NbTaSe5 (space group No. 6); r²SCAN; density of states within about 0.2 eV of the Fermi level: 0.587 states/eV per atom
SnGeSe2, sheet, +2% uniaxial strain along a shortest lattice vector, other dimensions held; MACE-MPA-0 (machine-learned potential); energy relative to the unstrained cell: 2.177 meV/atom; uniaxial stress, positive in tension: 0.755 N/m
pyrite-type PtSb2 (space group Pa-3); WC; density of states within about 0.4 eV of the Fermi level: 0.162 states/eV per atom
PtCoRuSi6 (space group No. 44); GGA-PBEsol; volume: 14.3 Å³/atom
TaPtSe4 (space group C2/c), +0.75% uniaxial strain along [010]; PBE+D3(BJ); density of states within about 0.4 eV of the Fermi level: 0.501 states/eV per atom; energy relative to the unstrained cell: 0.350 meV/atom; uniaxial stress, positive in tension: 0.787 GPa
SnZn2O4 (space group No. 55); RPBE; formation energy: -1.37 eV/atom
In2Pd2AuNi (space group No. 156); rSCAN; density of states within about 0.2 eV of the Fermi level: 0.409 states/eV per atom
cubic perovskite MgCsF3; LDA; calculated smallest direct gap: 7.092 eV
AuSbS2 (space group C2/m), at 0.5 GPa; optB88-vdW; density of states at the Fermi level: 0.226 states/eV per atom; mean Fermi velocity: 7.946 10⁵ m/s
super-tetragonal FeBiO3; GGA-PBE (remark: not the ground state); volume: 14.0 Å³/atom [measured: FeBiO3 (R3c): volume = 12.46 Å³/atom (298 K, diffraction)]
CrWB8 (space group No. 12), +2.4% biaxial strain in the (001) plane; MACE-MPA-0 (machine-learned potential); energy relative to the unstrained cell: 17.08 meV/atom; mean in-plane stress, positive in tension: 13.59 GPa
ordered Mg0.5Cd0.5Sn0.5Ge0.5O3 (space group No. 146), +1.5% biaxial strain in the (0001) plane; optB88-vdW; hole mass (harmonic mean over directions): 2.146 m_e